Simulation summary

Mo3S4 (R-3), -2.25% uniaxial strain along [1-100] by r2SCAN -> atomic volume 19.1 Å3/atom [measured: unstrained Mo3S4 (R-3): volume = 18.99 Å³/atom (diffraction)]
Bi (elemental bismuth) (Pnma) by r2SCAN (remark: doubtful) -> electronic DOS in a window of about ±0.4 eV centered on the Fermi energy 0.452 states/eV per atom
PtCu (C2), -3.6% biaxial strain in the (100) plane, other dimensions held by PET-OMat-S (machine-learned potential) -> strain energy 56.25 meV/atom, direction-averaged in-plane stress σ_ip (positive for tension) -20.07 GPa
Ca₂SnO₄ (dicalcium stannate) (I4/mmm), at 16 GPa by PBEsol -> stiffness matrix element C44 66.49 GPa, transverse acoustic velocity v_T in polycrystalline form 4.096 km/s, Debye temperature from elastic constants 589.3 K
Mg₃AlN₃ (P6₃/mmc) by PET-OMat-S (machine-learned potential) (remark: without LO-TO splitting) -> highest Γ-point phonon frequency 962 cm^-1
Y2Ni3MnGe4 (P-4m2) by r2SCAN -> ΔE_f -0.70 eV/atom
ordered CaCuAs₀.₅Sb₀.₅ (Pmma) by PET-OMAD-S (machine-learned potential) -> atomic volume 21.0 Å3/atom
TiCo₄Cu (F-43m) by PBEsol -> compression modulus 190 GPa
C₁₆H₂Br₂F₁₀N₄ (P-1), at 2 GPa by GW (G0W0@HSE06) -> theoretical direct band gap 4.524 eV
Sc₂C (discandium carbide) (P-3m1) by r²SCAN+rVV10 -> atomic volume 17.9 Å3/atom
Ni₂HgGa (P4₂/mmc) by r2SCAN -> electronic DOS in a window of about ±0.4 eV centered on the Fermi energy 0.534 states/eV per atom
MgYAg₂ (P6₃/mmc) by MACE-MPA-0 (machine-learned potential) -> ΔE_f -0.31 eV/atom